{"compound": "scheelite-type strontium molybdate", "system": "Y incorporated on the Mo sublattice, with 12.5% yttrium", "method": "HSE06 hybrid DFT", "theoretical widest band gap in the vicinity of the Fermi level [eV]": 2.587, "theoretical energy gap between occupied and unoccupied states [eV]": 1.018, "total spin moment per cell [Bohr magnetons]": 3, "largest local magnetic moment (spin contribution) [Bohr magnetons]": 0.673}
{"compound": "TiPdPb", "space_group": "F-43m", "system": "Sb incorporated on the Pb sublattice, on 1 of 8 sublattice sites", "method": "r2SCAN meta-GGA", "theoretical widest band gap in the vicinity of the Fermi level [eV]": 0.449, "theoretical energy gap between occupied and unoccupied states [eV]": 0.000}
{"compound": "Ca4O3F2", "space_group": "C2/m", "system": "S incorporated on the O sublattice (6-fold site), on 1 of 9 sublattice sites", "method": "r2SCAN+D3(BJ)-ATM", "theoretical widest band gap in the vicinity of the Fermi level [eV]": 4.047, "theoretical energy gap between occupied and unoccupied states [eV]": 4.047}
{"compound": "KVCl6", "space_group": "F-43m", "system": "neutral vanadium-site vacancy, 32-site supercell", "method": "HSE06 hybrid DFT", "remark": "doubtful", "theoretical widest band gap in the vicinity of the Fermi level [eV]": 1.053}
{"compound": "AgFeI4", "space_group": "I-4", "system": "Se incorporated on the I sublattice, with 25% selenium", "method": "mBEEF", "remark": "not the ground state", "theoretical widest band gap in the vicinity of the Fermi level [eV]": 0.357, "theoretical energy gap between occupied and unoccupied states [eV]": 0.084}
{"compound": "BaBS3", "space_group": "P1", "system": "La incorporated on the Ba sublattice (10-fold site), on 1 of 6 sublattice sites", "method": "r2SCAN meta-GGA", "theoretical widest band gap in the vicinity of the Fermi level [eV]": 1.823, "theoretical energy gap between occupied and unoccupied states [eV]": 0.000}
{"compound": "Ga4AlAs4Sb", "space_group": "R3m", "system": "neutral Al-on-Ga antisite (site 4 of 4), 30-site supercell", "method": "PBEsol0", "theoretical widest band gap in the vicinity of the Fermi level [eV]": 1.136, "theoretical energy gap between occupied and unoccupied states [eV]": 1.136}
{"compound": "K3AlO3", "space_group": "C2/m", "system": "Pb incorporated on the Al sublattice, on 1 of 4 sublattice sites", "method": "DD-r2SCANH", "remark": "doubtful", "theoretical widest band gap in the vicinity of the Fermi level [eV]": 3.578}
{"compound": "ordered Cd0.75Zn0.25S", "space_group": "Pm", "system": "neutral S-site vacancy (site 3 of 8), 32-site supercell", "method": "HSE06 hybrid DFT", "theoretical widest band gap in the vicinity of the Fermi level [eV]": 1.849, "theoretical energy gap between occupied and unoccupied states [eV]": 1.849}
{"compound": "RbAlS2", "space_group": "C2", "system": "Zn substituting for Al (site 1 of 2), 25% Zn", "method": "WC", "theoretical widest band gap in the vicinity of the Fermi level [eV]": 3.337, "theoretical energy gap between occupied and unoccupied states [eV]": 0.000}
{"compound": "B20 RuGe", "space_group": "P213", "system": "Co incorporated on the Ru sublattice, on 1 of 16 sublattice sites", "method": "HSE06 hybrid DFT", "theoretical widest band gap in the vicinity of the Fermi level [eV]": 0.363, "theoretical energy gap between occupied and unoccupied states [eV]": 0.000, "total spin moment per cell [Bohr magnetons]": 1, "largest local magnetic moment (spin contribution) [Bohr magnetons]": 1.647, "experiment": "undoped RuGe (B20 cubic, P213): band gap = 0.15 eV (ceramic, electrical resistivity)"}
{"compound": "ScInTe3", "space_group": "Cc", "system": "Y incorporated on the Sc sublattice, on 1 of 6 sublattice sites", "method": "PBE0", "theoretical widest band gap in the vicinity of the Fermi level [eV]": 1.818, "theoretical energy gap between occupied and unoccupied states [eV]": 1.818}
{"compound": "CdHg3Zn4S8", "space_group": "P3m1", "system": "neutral Hg vacancy (site 1 of 3), 48-atom cell", "method": "r2SCAN0", "remark": "doubtful: the run may have ended in a false, metastable or unconverged electronic or spin state", "theoretical widest band gap in the vicinity of the Fermi level [eV]": 1.564, "total spin moment per cell [Bohr magnetons]": 0.000, "largest local magnetic moment (spin contribution) [Bohr magnetons]": 0.161}
{"compound": "BiSb5Se6Te3", "space_group": "P1", "system": "neutral Se vacancy (site 6 of 6), 30-atom cell", "method": "HSE06+D3(BJ)", "theoretical widest band gap in the vicinity of the Fermi level [eV]": 0.514, "theoretical energy gap between occupied and unoccupied states [eV]": 0.514}
{"compound": "silver tricyanomethanide", "space_group": "Ima2", "system": "Cl incorporated on the Ag sublattice, on 1 of 4 sublattice sites", "method": "DFT-LDA", "theoretical widest band gap in the vicinity of the Fermi level [eV]": 2.128, "theoretical energy gap between occupied and unoccupied states [eV]": 2.128}
{"compound": "BaLaAuTe3", "space_group": "P21/m", "system": "neutral Ba-on-La antisite, 24-site supercell", "method": "PBEsol+D3(BJ)", "remark": "doubtful", "theoretical widest band gap in the vicinity of the Fermi level [eV]": 0.509}
{"compound": "PdPt3S4", "space_group": "P42/m", "system": "neutral Pd-on-S antisite, 32-atom cell", "method": "HSE06 hybrid DFT", "theoretical widest band gap in the vicinity of the Fermi level [eV]": 0.944, "theoretical energy gap between occupied and unoccupied states [eV]": 0.944}
{"compound": "titanium dibromide", "space_group": "C2/m", "system": "neutral Br-site vacancy (site 2 of 2), 36-site supercell", "method": "r2SCAN+D3(BJ)", "remark": "doubtful: the cells may be in different spin or electronic states, so their differences needn't come from the stated change", "theoretical widest band gap in the vicinity of the Fermi level [eV]": 0.318}
{"compound": "InGa2AlP4", "space_group": "I-4", "system": "Si incorporated on the P sublattice, on 1 of 16 sublattice sites", "method": "HSE06 hybrid DFT", "theoretical widest band gap in the vicinity of the Fermi level [eV]": 1.660, "theoretical energy gap between occupied and unoccupied states [eV]": 0.000}
{"compound": "CdZn4S2Se3", "space_group": "Imm2", "system": "I substituting for S (next to 4 Zn), 1 in 6", "method": "HSE06 hybrid DFT", "theoretical widest band gap in the vicinity of the Fermi level [eV]": 2.011, "theoretical energy gap between occupied and unoccupied states [eV]": 0.000}
{"compound": "Ti4Pt4GeSi3", "space_group": "I-42m", "system": "neutral Cu at an interstitial site, 24-site supercell", "method": "HSE06 hybrid DFT", "theoretical widest band gap in the vicinity of the Fermi level [eV]": 1.328, "theoretical energy gap between occupied and unoccupied states [eV]": 0.000}
{"compound": "Mg2Cd2SeTe3", "space_group": "R3m", "system": "V substituting for Cd (next to 4 Te), 1 in 8", "method": "r2SCAN meta-GGA", "remark": "doubtful: the run may have ended in a false, metastable or unconverged electronic or spin state", "theoretical widest band gap in the vicinity of the Fermi level [eV]": 0.774, "theoretical energy gap between occupied and unoccupied states [eV]": 0.000}
{"compound": "FrLiZnPo2", "space_group": "I-4m2", "system": "Sb substituting for Po, 1 in 10", "method": "HSE06 hybrid DFT", "theoretical widest band gap in the vicinity of the Fermi level [eV]": 0.706, "theoretical energy gap between occupied and unoccupied states [eV]": 0.706, "total spin moment per cell [Bohr magnetons]": 1, "largest local magnetic moment (spin contribution) [Bohr magnetons]": 0.334}
{"compound": "BiGaO3", "space_group": "Pmc21", "system": "Sn incorporated on the Bi sublattice, on 1 of 6 sublattice sites", "method": "DD-RSH-CAM", "remark": "doubtful", "theoretical widest band gap in the vicinity of the Fermi level [eV]": 1.948}
{"compound": "copper cobalt germanium sulfide", "space_group": "I-42m", "system": "Ag incorporated on the Cu sublattice, on 1 of 8 sublattice sites", "method": "GW (G0W0@r2SCAN)", "remark": "not the ground state", "theoretical widest band gap in the vicinity of the Fermi level [eV]": 1.022, "theoretical energy gap between occupied and unoccupied states [eV]": 1.022}
{"compound": "niobium oxytriiodide", "space_group": "C2", "system": "vanadium incorporated on the Nb sublattice, on 1 of 6 sublattice sites", "method": "HSE06 hybrid DFT", "theoretical widest band gap in the vicinity of the Fermi level [eV]": 1.168, "theoretical energy gap between occupied and unoccupied states [eV]": 1.168}
{"compound": "Na2PdH4", "space_group": "I4/mmm", "system": "Fe incorporated on the Pd sublattice, on 1 of 4 sublattice sites", "method": "HSE06 hybrid DFT", "theoretical widest band gap in the vicinity of the Fermi level [eV]": 2.069, "theoretical energy gap between occupied and unoccupied states [eV]": 2.069, "total spin moment per cell [Bohr magnetons]": 2, "largest local magnetic moment (spin contribution) [Bohr magnetons]": 2.093}
{"compound": "BiIn2SbTe6", "system": "sheet", "method": "DFT (PBEsol)", "theoretical widest band gap in the vicinity of the Fermi level [eV]": 0.255, "theoretical energy gap between occupied and unoccupied states [eV]": 0.255}
{"compound": "MgCd3Zn2Se6", "space_group": "Cm", "system": "S incorporated on the Se sublattice (site 4 of 6), on 1 of 18 sublattice sites", "method": "HSE03", "theoretical widest band gap in the vicinity of the Fermi level [eV]": 1.846, "theoretical energy gap between occupied and unoccupied states [eV]": 1.846}
{"compound": "In7GaP4As4", "space_group": "R3m", "system": "neutral native P interstitial, 48-site supercell", "method": "r2SCAN+D3(BJ)", "remark": "doubtful", "theoretical widest band gap in the vicinity of the Fermi level [eV]": 0.325}
{"compound": "Mg2YBiO6", "space_group": "R3", "system": "neutral O-site vacancy (site 2 of 2), 40-site supercell", "method": "DD-r2SCANH", "remark": "doubtful", "theoretical widest band gap in the vicinity of the Fermi level [eV]": 2.358}
{"compound": "zinc telluride", "system": "Nb incorporated on the Zn sublattice, on 1 of 16 sublattice sites", "method": "HSE06 hybrid DFT", "theoretical widest band gap in the vicinity of the Fermi level [eV]": 0.854, "total spin moment per cell [Bohr magnetons]": 3, "largest local magnetic moment (spin contribution) [Bohr magnetons]": 1.851, "experiment": "undoped ZnTe (F-43m): band gap = 2.39 eV (2 K)"}